[PET-OMat-S (machine-learned potential)] SrIr2 in Fd-3m, -1.2% uniaxial strain along [111]: volume per atom = 19.3 Å³ per atom
[MACE-MPA-0 (machine-learned potential)] Cr2F5 in C2/c: volume per atom = 13.5 Å³ per atom; vs lab value: volume 12.87 Å³/atom (diffraction)
[DFT-LDA] La2PbSnO6 in R-3: volume per atom = 15.3 Å³ per atom
[DFT (PBE)] CrRuCuGa in P4mm, under 12 GPa: volume per atom = 12.8 Å³ per atom
[SevenNet-l3i5 (machine-learned potential)] AgAu2N in P4/mmm: volume per atom = 19.9 Å³ per atom
[rigid-ion Morse (force field)] Ba3Ti2SnO9 in Cmmm, under uniaxial strain of -2.4% in the [100] direction: volume per atom = 13.1 Å³ per atom
[rVV10] Ge2Ga2O5 in P-3m1: volume per atom = 12.2 Å³ per atom
[EAM (force field)] Pd2Fe3 in R-3m: volume per atom = 13.1 Å³ per atom